orthorhombic Ga2InIr3Fe3Ti3 (space group Imm2); SOGGA; volume: 13.4 Å³ per atom
Fe3GaSi2 (space group P4/mmm); PET-OMat-S (machine-learned potential); volume: 11.0 Å³ per atom
CaAgSb (space group F-43m); r2SCAN+D3(BJ); volume: 25.6 Å³ per atom [lab value: CaAgSb (Pnma): volume = 24.75 Å³/atom (diffraction)]
orthorhombic ZnMgO2 (space group Cmmm), +0.5% biaxial strain in the (001) plane; PET-MAD-S 1.6 (machine-learned potential); volume: 12.4 Å³ per atom
rhombohedral SnInCu (space group R-3m); HSE; volume: 21.7 Å³ per atom
CoPt3 (space group C2/m); HSE; volume: 14.7 Å³ per atom [lab value: CoPt3 (Pm-3m): volume = 14.06 Å³/atom (diffraction)]
monoclinic AlBN2 (space group Cm), at 3 GPa; optB88-vdW; volume: 9.0 Å³ per atom
TlSiP (space group R3m); PET-OMAD-S (machine-learned potential); volume: 24.4 Å³ per atom